Simulation summary

We ran RPBE on tetragonal zirconium titanate (ZrTiO₄) [P4̄m2] (external pressure of 2 GPa) (remark: doubtful) and found that its conduction-band effective mass is 1.04 m0.
We ran Stillinger-Weber (force field) on tetragonal HgCdTe₂ [P4̄m2] (external pressure of 3 GPa) and found that its volume is 31.7 Å³ per atom.
We ran PET-OMat-S (machine-learned potential) on tetragonal Al₈Co₄Y [I4/mmm] and found that its isotropic shear modulus μ (Hill approximation) is 81.48 GPa, its Young's modulus (Voigt–Reuss–Hill average) is 201.3 GPa, its elastic modulus C11 is 272.6 GPa, its elastic modulus C12 is 66.82 GPa, its elastic modulus C13 is 49.81 GPa and its elastic modulus C33 is 263.5 GPa.
We ran WC on cubic TiHfSrBaO₆ [F4̄3m] and found that its volume is 13.2 Å³ per atom.
We ran PBE0 on orthorhombic Al₃NP₂ [C222] (uniaxial strain ε = +2% along [100]) (remark: doubtful: the step to a band edge, which was taken from another method's bands, may not hold here) and found that its calculated VBM–CBM gap is 1.55 eV.
We ran r2SCAN on hexagonal Co₃Ti₃GeSi₂ [P6̄] and found that its DOS near EF (about ±0.2 eV) is 0.686 states/eV per atom.
When tetragonal TiSi₂N₄ [I4̄2d] is calculated with PBEsol (remark: doubtful: it includes the strain energy of another functional's geometry), the formation energy is -1.35 eV per atom.
We ran LDA on monoclinic Ni₄GeSi₃ [Pm] (uniaxial strain ε = +0.5% along [100]) and found that its volume is 11.8 Å³ per atom.
In the lab, unstrained ZrO2 (tetragonal, P42/nmc) shows a band gap of 5.8 eV. We ran GW (G0W0 from PBE) on tetragonal zirconium(IV) oxide (uniaxial strain ε = +1.2% along [110]) and found that its calculated VBM–CBM gap is 5.42 eV.
We ran PBEsol on TaRu2IrO8 [Imm2] (at 10 GPa) and found that its volume is 10.4 Å³ per atom.
In the lab, NaCl (Fm-3m) shows a volume of 22.19 Å³/atom (diffraction). We ran PET-MAD-S 1.6 (machine-learned potential) on NaCl [P63/mmc] and found that its volume is 22.5 Å³ per atom.
When trigonal Mn₂SrAs₂ [P3̄m1] is calculated with LDA (remark: not the ground state), the total magnetic moment per atom is 0.73 μB/atom.